First-principles data

tetragonal BaZrO$_{3}$ (#140) / DFT-HSE06 / mean atomic volume 14.7 Å³/atom; vs lab value: BaZrO3 (Pm-3m): volume 14.73 Å³/atom (diffraction)
FeGa8(BF3)(BF4)7 (P1) / DFT-r2SCAN / shear modulus 4 GPa / elastic modulus 11 GPa
cubic La$_{12}$Ni$_{6}$Cd (#204) / DFT-r2SCAN / net magnetic moment μ 0.00 Bohr magnetons per atom
Lu2Ge2O7 (C2/m), interstitial N / DFT-r2SCAN / change in cell volume induced by one extra nitrogen atom 3.9 Å³ / N-induced change in net cell magnetic moment (one atom added) 1 Bohr magnetons